Calculated properties

At the PET-OMAD-S (machine-learned potential) level, Rh$_{2}$Ta (Cmmm) (+0.8% biaxial strain in the (001) plane) shows a strain energy per atom of 2.200 meV per atom and an average in-plane stress (tensile positive) of 2.968 GPa. At the GGA-PBEsol level, CdSSe$_{2}$Zn$_{2}$ (Cm) (+3% uniaxial strain along [100], other dimensions held) shows a calculated smallest direct gap of 0.829 eV. According to SOGGA, Cu$_{2}$NiSn (Amm2) has a formation energy of -0.1 eV atom⁻¹. In experiments on Cu2NiSn (alloy, Fm-3m), the formation enthalpy is -56.39 kJ/mol (298 K, tin solution drop calorimetry). According to PET-OMat-S+D3(BJ) (machine-learned potential), CH$_{3}$Cl (Cmc2$_{1}$) (at 3 GPa) has an average volume per atom of 10 Å³/atom. At the SCAN+rVV10 level, Zn2LaSi2 (P4/mmm) (on the lattice of Mg2LaSi2) shows an electronic DOS in a window of about ±0.2 eV centered on the Fermi energy of 0.281 states/eV per atom. At the PET-OMAD-S (machine-learned potential) level, BaBiBrCd (R$\bar{3}$m) shows a formation energy of -1.1 eV atom⁻¹. At the HSE level, GaLi$_{2}$Mg$_{2}$O$_{6}$Tl (C2) shows a lowest optical phonon frequency at Γ (imaginary shown as negative) of 122.0 cm-1. According to WC, Si$_{6}$TiWZr (P2) has an electronic DOS in a window of about ±0.2 eV centered on the Fermi energy of 0.260 states/eV per atom. At the WC level, Mn3Si (Fm-3m) (-3.6% uniaxial strain along [001], other dimensions held) shows a magnetization M of 0.3 μ_B/atom. According to GGA-PBEsol, P$_{3}$S$_{2}$TeY$_{6}$ (C2/m) has an average volume per atom of 23 Å³/atom. According to r²SCAN+rVV10, MoSe$_{2}$TaTe$_{2}$ (P3m1) (-1.6% biaxial strain in the (0001) plane) has an average volume per atom of 23 Å³/atom. At the PET-OMAD-S (machine-learned potential) level, Ag$_{3}$NbS$_{4}$ (I$\bar{4}$3m) shows a lowest optical phonon frequency at Γ (imaginary shown as negative) of 17.86 cm-1. According to r²SCAN, Cu3ScAl2O6 (C2/m) has a mean phonon thermal conductivity κ$_{ph}$ at a temperature of 300 K of 21.81 W m-1 K-1 and an isotropic average of the lattice thermal conductivity tensor at 300 K in the absence of isotopic disorder of 22.03 W m-1 K-1. According to r²SCAN+D3(BJ), C2ZnN2S2 (P21/c) has a density of 2.446 g/cm^3, a mean distance to the closest neighbouring atom of 1.408 Å, a unit-cell parameter a of 5.334 Å, a b lattice parameter of 3.768 Å, a c of 12.29 Å and a cell angle beta (conventional cell) of 94.15 degrees. According to GGA-PBEsol, BaSrZn (P4/mmm) has a formation energy of -0.1 eV atom⁻¹. According to HSE06+D3(BJ), In$_{2}$SSe$_{2}$ (Cm) has a formation energy of -0.7 eV atom⁻¹. According to PET-OMat-S (machine-learned potential), CrB-type HfPt has a formation energy of -1.2 eV atom⁻¹. As measured, it has a formation enthalpy of -226 kJ/mol (experimental value quoted from Gachon et al.). At the r²SCAN level, In$_{4}$Pd$_{3}$Pt (Pm) shows a formation energy of -0.6 eV atom⁻¹. According to GGA-PBEsol, LaSbTeY (R3m) has a bulk modulus B$_{0}$ of 63 GPa. At the r²SCAN level, Cd$_{5}$Cu (P$\bar{3}$m1) shows an average volume per atom of 20 Å³/atom. At the r²SCAN level, Ag$_{2}$BaS$_{4}$Sn (I222) (-3.6% uniaxial strain along [010], other dimensions held) (remark: without LO-TO splitting) shows a top zone-centre optical mode of 359 cm-1. According to PET-OMAD-S (machine-learned potential), hcp Ag (+2.25% shear strain between [11-20] and [0001]) has a lowest optical phonon frequency at Γ (imaginary shown as negative) of 63.84 cm-1. According to r²SCAN+D3(BJ), cubic Hf3N4 (I-43d) has a formation energy of -1.9 eV atom⁻¹. According to HSE, In2Te (R-3m) (at 6 GPa) has a calculated band-gap energy of 0.0 eV. According to PET-MAD-S 1.6 (machine-learned potential), C$_{4}$NbTa$_{2}$V (Cmmm) has a lowest optical phonon frequency at Γ (imaginary shown as negative) of 58.30 cm-1. At the GGA-PBEsol level, In2Sc3N5 (C2/m) shows a bulk modulus B$_{0}$ of 198 GPa. At the r²SCAN level, ordered Mg$_{0.25}$Cd$_{0.75}$Te (P3m1) (-1% uniaxial strain along [1-100]) shows a lowest optical phonon frequency at Γ (imaginary shown as negative) of 24.04 cm-1. According to HSE, CaCd$_{2}$MgSe$_{4}$ (P2/m) has a calculated smallest direct gap of 1.558 eV. At the GGA-PBEsol level, Cu$_{2}$Zr$_{3}$ (I4/mmm) shows an average volume per atom of 18 Å³/atom. At the r²SCAN level, Cs3RbNa2As2 (P3m1) (remark: without LO-TO splitting) shows a top zone-centre optical mode of 144 cm-1. According to DD-r²SCANH, Br$_{6}$RbV (C2/m) has a calculated band-gap energy of 1.3 eV. At the GGA-PBEsol level, O$_{6}$PbPdPt$_{2}$ (Cmmm) shows an average volume per atom of 12 Å³/atom.